At the HSE06 level, a nanosheet of Mo2WS3Te3 (remark: doubtful) shows an electron affinity of 4.71 eV. According to PBEsol, the (010) surface plane of TaVH (space group Cm) (8.1 Å film) has a distance between the film's outermost nuclei of 6.990 Å and a shortest distance between two atoms of 1.742 Å. According to PBE+D3(BJ), a nanosheet of HfSnSe4 (space group C2/m) (1 layer) has a theoretical band gap of 0.00 eV. According to vdW-DF2, HfZr2N3 (space group P-3m1) (remark: doubtful: it includes the strain energy of another functional's geometry) has a formation energy of -1.86 eV per atom. At the r2SCAN+D3(BJ) level, a nanosheet of AlSe (space group C2/m) (4 layers) shows a theoretical smallest direct gap of 2.588 eV. At the PW91 level, Au (space group Fm-3m) shows a volume of 18.2 Å³ per atom. Experiment gives it a volume of 16.88 Å³/atom (293 K, diffraction). According to PBEsol, the (100) surface plane of tetragonal ZrO2 (3.6 Å film) has a theoretical smallest direct gap of 3.632 eV. When ZrO2 (tetragonal, P42/nmc) is measured, the smallest direct gap is 5.87 eV (film, nanostructure, 5 nm layers in Al2O3 nanolaminate, Al2O3 absorption subtracted, optical transmission and reflection). At the r²SCAN level, Hf5C3N2 (space group C2/m) shows a density of states within about 0.4 eV of the Fermi level of 0.215 states/eV per atom.